Computed values

BiInNi₄ (space group No. 187) was studied in MACE-MPA-0 (machine-learned potential), where its formation energy per atom equals 0.10 eV/atom.

Within DFT (r2SCAN), GaAlIn₄N₆ (space group No. 8) is found to have a reciprocal of the direction-averaged inverse hole effective mass of 0.276 mₑ.

KRbH₄N₂ (space group No. 6) ([100] axis strained uniaxially by -1.5%) was studied in DFT (LDA), where its reciprocal of the direction-averaged inverse hole effective mass equals 1.386 mₑ, its strain energy equals 0.339 meV/atom and its stress along the uniaxial loading direction (positive for tension) equals -0.450 GPa.

Nb₂ZrHfO₈ (space group No. 8) was studied in RPBE (remark: doubtful: it includes the strain energy of another functional's geometry), where its formation energy per atom equals -2.79 eV/atom.

Within LAK, Ni₂PtFe (space group No. 65) is found to have a density of states within about 0.2 eV of the Fermi energy of 0.573 states/eV per atom, an avg. Fermi velocity vF of 4.297 10⁵ m/s, a spin polarisation of the electronic states near the Fermi level of -55.03 % and a largest local magnetic moment (spin contribution) of 3.219 μ_B.

Within PET-MAD-S 1.6 (machine-learned potential), NbTiSr₂O₆ (space group No. 123) ((001) plane strained biaxially by +1.5%) is found to have a strain energy of 6.541 meV/atom and a half-trace of the in-plane stress tensor (compression negative) of 5.417 GPa.

Within hybrid DFT (HSE06), GaAl₂Sc₃N₆ (space group No. 146) is found to have a computed minimum vertical band gap of 3.995 eV.

ringwoodite (magnesium orthosilicate) ((001) plane strained biaxially by -3%) was studied in DFT (PBE), where its average electron effective mass equals 0.40 mₑ.

Al₂Cu₃ScO₆ (space group No. 12) was studied in DFT (r2SCAN) (remark: doubtful), where its reciprocal of the direction-averaged inverse hole effective mass equals 3.268 mₑ.

Sr4V3O10 (space group I4/mmm) was studied in SevenNet-l3i5 (machine-learned potential), where its average volume per atom equals 12.8 Å^3/atom.

Zr₂LaNaO₆ (space group No. 123) was studied in PBEsol+U (remark: doubtful), where its reciprocal of the direction-averaged inverse hole effective mass equals 1.642 mₑ.

In experiments on SiO2 (P41212), the volume is 14.35 Å³/atom (diffraction). Within optB88-vdW, low cristobalite (silica) is found to have an average volume per atom of 12.6 Å^3/atom.

Within DFT (PBEsol), CuZn3O4 (space group Cm) is found to have an average volume per atom of 11.7 Å^3/atom.

Within PET-OMat-S (machine-learned potential), Al₃Cu₂ (space group No. 164) is found to have a lowest zone-center optical phonon frequency (negative if imaginary) of 118.0 cm⁻¹.

Fe3Co2Ni (space group P4/mmm) was studied in MEAM (force field) (remark: without LO-TO splitting), where its highest optical phonon frequency at Γ equals 283 cm⁻¹.

ZnCdTe₂ (space group No. 156) ((0001) plane strained biaxially by -3%) was studied in hybrid DFT (HSE06), where its computed band-gap energy equals 1.62 eV.

Within PBE+U, Ag2Ti7Cr2O19 (space group C2/m) is found to have a formation energy per atom of -2.84 eV/atom.

Within DFT (PBEsol), GaY₃C (space group No. 221) is found to have an average volume per atom of 22.2 Å^3/atom.

When LiCl (Fm-3m) is measured, the band gap is 9.4 eV (rock salt, mostly low-temperature values). rock-salt lithium chloride was studied in GW (G0W0@LDA), where its computed band-gap energy equals 8.96 eV.

Within DFT (PBEsol), Al₂GaBSb₄ (space group No. 25) is found to have a polycrystalline shear modulus in the Voigt-Reuss-Hill approximation of 32.42 GPa, a Hill Young's modulus EH of 82.62 GPa, a VRH Poisson's ratio of 0.274, a calculated Vickers hardness (empirical relation) of 4.895 GPa, a longitudinal wave speed cL in a polycrystal of 4.589 km s⁻¹ and a transverse sound velocity vt of the polycrystalline aggregate of 2.559 km s⁻¹.

Within DFT (PBE), Al₅InN₆ (space group No. 156) is found to have an average volume per atom of 11.5 Å^3/atom.

In experiments on LaScO3 (Pnma), the band gap is 6.0 eV (onset of optical conductivity). Within DFT (r2SCAN), LaScO₃ (lanthanum scandate) (space group No. 12) is found to have a computed band-gap energy of 4.13 eV.

Within DFT (PBEsol), VTaS₅ (space group No. 65) is found to have a density of states within about 0.4 eV of the Fermi energy of 0.579 states/eV per atom.

A sheet of GeSb2Se4 (-1% uniaxial strain in its plane, at right angles to a shortest lattice vector) was studied in DFT (r2SCAN) (remark: doubtful), where its VBM depth below vacuum equals 4.91 eV.